| Compound | Symmetry | System | Method | Remark | Result | experiment |
|---|---|---|---|---|---|---|
| UNi2In | Fm-3m | - | HSE06 | doubtful: the cells may be in different spin or electronic states, so their differences needn't come from the stated change | DOS within ~0.2 eV of EF 0.970 states/eV per atom; average band velocity magnitude at EF 2.489 10⁵ m/s | - |
| SbAlPAs | R3m | - | HSE06 | doubtful: it includes the strain energy of another functional's geometry | E_form 0.13 eV/atom | - |
| RbNa₂Ag₃P₂ | R3̄m | - | PBEsol | - | K0 35 GPa | - |
| NbIr2Co | Amm2 | - | PBEsol | - | K0 315 GPa | - |
| C8H8OSe2 | P-1 | - | r2SCAN+D3(BJ) | doubtful: two programs disagree under rVV10 | electron band mass 5.21 mₑ | - |
| Cd₃Hg₅O₈ | P1 | at p = 8 GPa | r2SCAN+D3(BJ) | doubtful | orientationally averaged effective hole mass (harmonic average) 1.153 mₑ | - |
| Al₂W₃Ni | C2 | at p = 8 GPa | PBEsol+DMFT | - | calculated E_gap 0.00 eV | - |
| cubic antiperovskite Ca3GeO | Pm-3m | at 4 GPa | HSE06 | - | calculated direct gap Eg,dir 0.444 eV; median optical excitation energy 3.235 eV | Ca3GeO (Imma) at ambient pressure: band gap 0.8 eV (powder, diffuse reflectance) |